{"compound": "Cu2SiS3", "space_group": "Cmc21", "system": "(001) in-plane biaxial strain of -2%", "method": "mTASK", "calculated smallest valence-to-conduction band gap at the same k-point [eV]": 2.226, "lab value": "unstrained Cu2SiS3 (Cc): band gap 2.56 eV (powder)"}
{"compound": "Hg2Cd2SeTe3", "space_group": "Fmm2", "method": "DFT (LDA)", "calculated energy band gap [eV]": 0.0}
{"compound": "YInSe3", "space_group": "Pnma", "method": "DFT (LDA)", "calculated energy band gap [eV]": 0.8}
{"compound": "TiAg2Ga", "space_group": "P63/mmc", "method": "DFT (r2SCAN)", "near-Fermi-level density of states (DOS, window half-width ≈ 0.2 eV) [states/eV per atom]": 0.635}
{"compound": "TiAl5Mo3Ni3", "space_group": "Cmm2", "method": "SG4", "calculated energy band gap [eV]": 0.0}
{"compound": "SrCaO4", "space_group": "C2", "system": "(001) in-plane biaxial strain of -3%", "method": "DFT (r2SCAN)", "strain energy [meV per atom]": 13.04, "mean in-plane stress (negative in compression) [GPa]": -4.936}
{"compound": "As3SbSe2Te4", "space_group": "R3m", "method": "vdW-DF-cx", "calculated energy band gap [eV]": 0.2}
{"compound": "Ga2O3", "space_group": "Pbcn", "method": "hybrid DFT (HSE06)", "mean atomic volume [Å3/atom]": 9, "lab value": "Ga2O3 (C2/m): volume 10.44 Å³/atom (273 K, diffraction)"}
{"compound": "Ca2AuN", "space_group": "R-3m", "method": "DFT-PBEsol", "elastic modulus C33 [GPa]": 110.2, "elastic modulus C44 [GPa]": 32.42, "Voigt-Reuss-Hill Poisson ratio ν_VRH": 0.279, "v_L (polycrystal) [km s⁻¹]": 4.110, "polycrystalline transverse sound velocity [km s⁻¹]": 2.277, "Debye temperature derived from elastic moduli [K]": 280.3}
{"compound": "CdZn2S3", "space_group": "I-4m2", "system": "+3% (001) biaxial strain, out-of-plane dimension fixed", "method": "DFT (r2SCAN)", "strain energy [meV per atom]": 16.32, "mean in-plane stress (negative in compression) [GPa]": 4.028}
{"compound": "D022 NbAl3", "space_group": "I4/mmm", "method": "HISS", "mean atomic volume [Å3/atom]": 16}
{"compound": "Ba4SbP", "space_group": "P4/mmm", "method": "hybrid DFT (HSE06)", "mean atomic volume [Å3/atom]": 42}
{"compound": "ScHfRuCo", "space_group": "F-43m", "method": "DFT-PBEsol", "Debye temperature derived from elastic moduli [K]": 371.7}
{"compound": "NaZn2AlS4", "space_group": "I-42m", "method": "MACE-MPA-0 (machine-learned potential)", "remark": "without LO-TO splitting", "highest phonon wavenumber at q = 0 (without LO–TO splitting) [1/cm]": 423}
{"compound": "Be4Se3O", "space_group": "P-43m", "method": "DFT-PBEsol", "electron band mass [mₑ]": 0.37}
{"compound": "SrCaBi2O6", "space_group": "R3", "method": "DFT-PBEsol", "mean atomic volume [Å3/atom]": 15}